Cs2ZrF6 (P-3m1): calculated and measured properties

Volume: expt.: 19.81 Å³/atom (diffraction) | calculated: vdW-DF-C09 18.56 Å³/atom; r2SCAN 19.62 Å³/atom; PET-MAD-S 1.6 (machine-learned potential) 19.51 Å³/atom; optB88-vdW 19.38 Å³/atom; r2SCAN0 19.45 Å³/atom; PBE0 20.53 Å³/atom; r2SCANh 19.57 Å³/atom; HSE06 20.53 Å³/atom; SevenNet-0+D3(BJ) (machine-learned potential) 20.06 Å³/atom; LDA 17.56 Å³/atom; PBEsol 19.31 Å³/atom; r2SCAN+SOC 19.62 Å³/atom; r2SCAN+rVV10 18.89 Å³/atom; PBE 21.13 Å³/atom
Lattice constant c: expt.: 5.01 Å (diffraction) | calculated: PBEsol 4.976 Å; r2SCAN 4.958 Å; LDA 4.767 Å
Lattice constant a: expt.: 6.41 Å (K2GeF6 type) | calculated: r2SCAN 6.397 Å; PBEsol 6.341 Å; LDA 6.187 Å